* Ca2Ir3As4 (space group P4mm), uniaxial [001] strain of +1.5%: TM V/N 18.7 Å^3/atom
* Nb3TaVN5 (space group Cm): DFT-r2SCAN V/N 10.4 Å^3/atom
* NbO2 (space group Fm-3m): r2SCAN+SOC V/N 10.2 Å^3/atom [expt.: NbO2 (I41/a): volume 11.72 Å³/atom (diffraction)]
* Ag4Tl4S6TeSe (space group P1), uniaxial [001] strain of +3.6%: DFT-PBEsol V/N 26.5 Å^3/atom
* MnCr2SiSe6 (space group R3): DFT-r2SCAN V/N 20.5 Å^3/atom
* Co9B2Ge4 (space group I-42m), uniaxial [001] strain of +4.5%: DFT-r2SCAN V/N 10.9 Å^3/atom
* Kr (space group Fm-3m): HSE06+D3 V/N 54.6 Å^3/atom
* Pb6Cd4Se4TeS5 (space group Pm), uniaxial [100] strain of -4.5%: DFT-PBEsol V/N 24.6 Å^3/atom
* CoPt2Ni9 (space group P-3m1), (0001) in-plane biaxial strain of -1%: EAM (force field) V/N 11.1 Å^3/atom
* cubic perovskite lanthanum titanium trioxide, under 4 GPa: mBEEF V/N 11.9 Å^3/atom [expt.: LaTiO3 (Pm-3m) at ambient pressure: volume 12.05 Å³/atom (diffraction)]
* Pd3Ga7 (space group Im-3m): DFT-r2SCAN V/N 16.9 Å^3/atom
* Sr3PtIn3Sn2 (space group P-62m), uniaxial [0001] strain of -0.5%: DFT-r2SCAN V/N 27.8 Å^3/atom